formula; symmetry; functional; result; lab value
barium lanthanum iron oxide Ba2LaFe2O7; I4/mmm; r²SCAN+U; "logarithmic volume derivative of the magnetic moment 0.06; bulk modulus 131 GPa"; -
rubidium potassium calcium fluoride Rb2KCaF5; P4/mmm; r²SCAN; "energy above the convex hull 36 meV atom⁻¹; atomisation energy per atom 4.30 eV/atom; theoretical density 3.15 g/cm3"; -
C10H16B2N2O2; C2/c; r²SCAN+rVV10; volume 8.7 Å^3/atom; volume = 9.24 Å³/atom (173 K, diffraction)
rubidium lutetium phosphide Rb3LuP2; Ibam; r²SCAN+SOC; "spin splitting of the valence band 0.00 meV; valence-band spin-splitting strength α_v 0.00 eV Å; magnitude of the conduction-band spin splitting 0.00 meV; conduction band spin splitting parameter α_c 0.00 eV Å"; -
Sc4CNS2; P2/m; r²SCAN; "CIELAB lightness L* 62; a* -6; b* (CIELAB color) -2; CIELAB chroma 7"; -
Sr2Au3InGa4; P-4m2; r²SCAN; "imaginary dielectric function ε_2 (interband only) at 3 eV 8.4; imaginary dielectric function ε_2 (interband only) at 5 eV 5.6"; -
RbNa2Fe3(P2O7)2Cl; C2/c; r²SCAN+U shifted to the HSE06 gap; "direct absorption edge (α = 1 μm⁻¹) 5.51 eV; computed offset of the absorption onset above the band gap 1.30 eV; direct absorption edge (α = 10 μm⁻¹) 6.05 eV; linear absorption coefficient (direct transitions, 589 nm) 0.00 per μm; ideal solar cell efficiency for a 0.5 μm thick absorber with direct absorption only 0.0 %"; -
strontium platinum indium silicide SrPt2InSi; P4/nmm; r²SCAN; "CIELAB lightness L* 81; a* 0.00; b* (CIELAB color) 4; CIELAB chroma 4"; -
europium nickel fluoride EuNiF5; C2/c; HSE; computed bandgap energy 3.33 eV; -
yttrium bismuth oxide Y3BiO7; Cmcm; r²SCAN; "stiffness matrix element C11 251 GPa; stiffness matrix element C12 91.1 GPa; stiffness matrix element C13 109 GPa; stiffness matrix element C22 280 GPa; stiffness matrix element C23 107 GPa; stiffness matrix element C33 271 GPa"; -
CaRhO3; Cmcm; r²SCAN; "free-carrier plasma frequency 1.82 eV; root-mean-square Fermi velocity 2.15 ×10⁵ m/s; ρ_0λ product 35.8 ×10⁻¹⁶ Ω m²; smallest principal plasma frequency 0.54 eV; max. plasma freq. 2.32 eV; ρ × λ (best axis) 22.0 ×10⁻¹⁶ Ω m²"; -
calcium silver indium bromide CaAgIn2Br5; Cmc2_1; r²SCAN+rVV10; volume 30.6 Å^3/atom; -
C22H32MnN12O10; P-1; r²SCAN+rVV10 shifted to the HSE06 gap; "refractive index extrapolated to infinite wavelength 1.70; optical dielectric constant 2.88; refractive index at 589 nm 1.73; birefringence in the long-wavelength limit 0.366; optical anisotropy Δn (589 nm) 0.398; V_d 33"; -
barium cerium silver sulfide Ba2CeAg2S5; C2/m; r²SCAN+rVV10; computed smallest valence-to-conduction band separation at the same k-point 0.55 eV; -
ε-Ni3N; -; r²SCAN; "unscreened plasma energy of the conduction electrons 3.03 eV; lowest of the three principal unscreened plasma energies 2.56 eV; energy of the lowest plasmon mode 14.43 eV; plasmonic FOM (−Re ε/Im ε) at 633 nm 0.05; total solar absorptance of an opaque surface 44 %; visible light transmission (VLT) through a 10 nm film 23 %"; -
rubidium scandium neptunium telluride Rb2Sc2NpTe6; C2/m; r²SCAN+rVV10; "hole effective mass along a 0.59 m0; m*_h,b 0.82 m0; effective mass of holes along c* 46 m0"; -
Mg-Pt-Cu compound Mg6PtCu5; Cmmm; r²SCAN; "stiffness matrix element C11 161 GPa; stiffness matrix element C12 19.3 GPa; stiffness matrix element C13 72.9 GPa; stiffness matrix element C22 159 GPa; stiffness matrix element C23 72.9 GPa; stiffness matrix element C33 108 GPa"; -
La-In-Sn compound La6In5Sn; Immm; r²SCAN; "Bader volume averaged over La sites 26.2 Å3; Bader volume averaged over In sites 35.2 Å3; Bader volume averaged over Sn sites 37.9 Å3"; -
silver manganese sulfide AgMn4S8; F-43m; r²SCAN; "400–700 nm absorption cross section per volume of a sphere in water in the small-particle limit 15 μm²/μm³; 700–1350 nm absorption cross section per volume of a sphere in water in the small-particle limit 6.1 μm²/μm³"; -
Li2CdGeS4; Pmn2_1; r²SCAN; "stiffness matrix element C44 15.3 GPa; stiffness matrix element C55 16.4 GPa; stiffness matrix element C66 15.4 GPa"; -
Ba-Mg-Pd compound BaMg2Pd3; P6/mmm; r²SCAN; "400–700 nm absorption cross section per volume of a sphere in water in the small-particle limit 26 μm²/μm³; 700–1350 nm absorption cross section per volume of a sphere in water in the small-particle limit 4.3 μm²/μm³"; -
Chevrel-phase YbMo6S8; -; r²SCAN; "wavelength of the dip in reflectivity 460 nm; reflectivity at the dip wavelength 39 %"; -
Ta2Se3; C2/m; r²SCAN; "stiffness matrix element C44 70.2 GPa; stiffness matrix element C55 39.1 GPa; stiffness matrix element C66 53.4 GPa; stiffness matrix element C15 -22.4 GPa; stiffness matrix element C25 -25.1 GPa; stiffness matrix element C35 -36.9 GPa"; -
Na10Se4S; I4/m; r²SCAN+rVV10; "electric field gradient V_zz at Se -0.55 ×10²¹ V/m²; η_Q(Se) 0.95; electric field gradient V_zz at S -0.015 ×10²¹ V/m²; η_Q(S) 0.00; magnitude of the S quadrupole coupling constant 0.025 MHz; highest NQR transition frequency for S 0.013 MHz"; -
CmAtO5; C2/c; r²SCAN; magnitude of the Cm spin magnetic moment with spin-orbit coupling 5.77 Bohr magnetons; -
Gd-Pt compound Gd3Pt4; R-3; r²SCAN; "Bader volume averaged over Gd sites 16.1 Å3; Bader volume averaged over Pt sites 24.7 Å3"; -
scandium indium tin nitride Sc4InSnN2; P-6m2; r²SCAN; "free-carrier plasma frequency 3.92 eV; root-mean-square Fermi velocity 4.74 ×10⁵ m/s; ρ_0λ product 16.0 ×10⁻¹⁶ Ω m²; smallest principal plasma frequency 1.50 eV; max. plasma freq. 4.68 eV; ρ × λ (best axis) 11.5 ×10⁻¹⁶ Ω m²"; -
lithium titanium vanadium oxide LiTiV2O6; P1; r²SCAN+U; volume 9.9 Å^3/atom; -
Ta5Ge3C; P63/mcm; r²SCAN; "Ta 5d electron count per atom (filled states) 4.1; Ta 5d-band center vs. E_F (occupied states) -3.26 eV; Ge 4s electron count per atom (filled states) 1.3; Ge 4s-band center vs. E_F (occupied states) -10.10 eV; Ge 4p electron count per atom (filled states) 2.9; Ge 4p-band center vs. E_F (occupied states) -4.29 eV"; -
calcium tungsten oxide Ca2WO5; Pnma; HSE; "computed smallest valence-to-conduction band separation at the same k-point 4.19 eV; computed E_g^SOC 4.12 eV; computed minimum direct band gap with spin-orbit coupling 4.15 eV"; -
scandium gallium sulfide Sc4Ga2S; C2/m; r²SCAN; "free-carrier plasma frequency 2.81 eV; root-mean-square Fermi velocity 2.82 ×10⁵ m/s; ρ_0λ product 18.8 ×10⁻¹⁶ Ω m²; smallest principal plasma frequency 2.02 eV; max. plasma freq. 3.36 eV; ρ × λ (best axis) 14.2 ×10⁻¹⁶ Ω m²"; -
alpha-Se2Br2; -; r²SCAN+rVV10; "Se 4p electron count per atom (filled states) 3.9; occupied Se 4p band centre relative to the VBM -3.07 eV; Br 4p electron count per atom (filled states) 5.2; occupied Br 4p band centre relative to the VBM -2.23 eV"; -